Computed values

Sr3PtAl2InGe2 (space group Amm2); DFT-PBEsol; mean atomic volume: 23.0 Å^3/atom
Mg$_2$LuWO$_6$ (space group R3); DFT-PBEsol; mean atomic volume: 11.2 Å^3/atom
BSe (space group R$\bar{3}$m), at 1 GPa; rev-vdW-DF2; mean atomic volume: 15.8 Å^3/atom
LaWO$_4$ (space group C2/c); DFT-PBEsol; mean atomic volume: 13.4 Å^3/atom
Hf$_2$Ti$_2$Al$_3$ (space group P6/mmm); SCAN+rVV10; mean atomic volume: 17.3 Å^3/atom
HfNb$_2$WC$_3$ (space group R3m); vdW-DF; mean atomic volume: 12.9 Å^3/atom
NbV5C3 (space group P31m); DFT (r2SCAN); mean atomic volume: 11.4 Å^3/atom
Cd$_3$STe$_2$ (space group Imm2); DFT-PBEsol; mean atomic volume: 30.8 Å^3/atom
Ga2Si2O7 (space group C2/m), -2.4% uniaxial strain along [001]; PET-OMat-S (machine-learned potential); mean atomic volume: 10.7 Å^3/atom
Hf3Pd2Al3 (space group P-62m), -2% uniaxial strain along [1-100]; PET-MAD-S 1.6 (machine-learned potential); mean atomic volume: 18.0 Å^3/atom
C12F8AuN5O3 (space group C2); rVV10; mean atomic volume: 13.2 Å^3/atom
CaI$_2$ (space group Pnma); hybrid DFT (HSE06); mean atomic volume: 43.4 Å^3/atom
ScBN$_2$ (space group C2/m); DFT-PBEsol; mean atomic volume: 9.0 Å^3/atom
Cd$_3$GeTe$_4$ (space group Pm$\bar{3}$m); DFT (LDA); mean atomic volume: 26.0 Å^3/atom
Sc3Au4 (space group I4/mmm); MACE-MPA-0 (machine-learned potential); mean atomic volume: 19.7 Å^3/atom
H$_3$PO$_4$ (space group Cm), at 4 GPa; r2SCAN+D4; mean atomic volume: 7.7 Å^3/atom; vs experiment: H3PO4 (P212121) at ambient pressure: volume = 8.30 Å³/atom (295 K, diffraction)
lapieite (CuNiSbS$_3$), +0.5% biaxial strain in the (001) plane; DFT-PBEsol; mean atomic volume: 17.9 Å^3/atom
C10H6Se2 (space group P-1); rVV10; mean atomic volume: 11.6 Å^3/atom; vs experiment: volume = 12.25 Å³/atom (298 K, diffraction)
ordered Ge$_{1.75}$Si$_{0.25}$C (space group P3m1); SCAN+rVV10; mean atomic volume: 15.0 Å^3/atom
Ga$_4$Al$_3$In$_3$P$_4$Sb$_6$ (space group Cm); DFT (r2SCAN); mean atomic volume: 27.0 Å^3/atom
NbMo$_3$Co$_3$ (space group P$\bar{6}$m2), -0.75% uniaxial strain along [11-20]; DFT-PBEsol; mean atomic volume: 13.2 Å^3/atom
Zr2S (space group P63/mmc), at 7.5 GPa; OFR2; mean atomic volume: 19.0 Å^3/atom
La5OsSe4 (space group I4/m); PET-OMat-S (machine-learned potential); mean atomic volume: 28.7 Å^3/atom
BaIrO$_3$ (space group P6$_3$/mmc); OFR2; mean atomic volume: 14.3 Å^3/atom; vs experiment: BaIrO3 (Pm-3m): volume = 13.79 Å³/atom (diffraction)
CrV$_2$CN$_2$ (space group Fmmm), +1% biaxial strain in the (001) plane; DFT-PBEsol; mean atomic volume: 8.6 Å^3/atom
Ti4CdSiC2 (space group P-6m2); DFT (r2SCAN); mean atomic volume: 13.9 Å^3/atom
Pb6CdSnS8 (space group P2/m); SevenNet-0 (machine-learned potential); mean atomic volume: 26.0 Å^3/atom
CuInSnTeSe$_3$ (space group P1); PET-OMat-S (machine-learned potential); mean atomic volume: 29.1 Å^3/atom
Ni$_2$Ge (space group P$\bar{6}$2m), -2% biaxial strain in the (0001) plane; PET-OMat-S (machine-learned potential); mean atomic volume: 12.0 Å^3/atom
Ta$_4$IrMg$_3$ (space group Pmmm); DFT (r2SCAN); mean atomic volume: 17.5 Å^3/atom
In$_2$Ga$_2$STe$_5$ (space group Cm), +3% biaxial strain in the (100) plane; hybrid DFT (HSE06); mean atomic volume: 34.8 Å^3/atom
HfPdAu (space group I4mm); DFT (r2SCAN); mean atomic volume: 17.5 Å^3/atom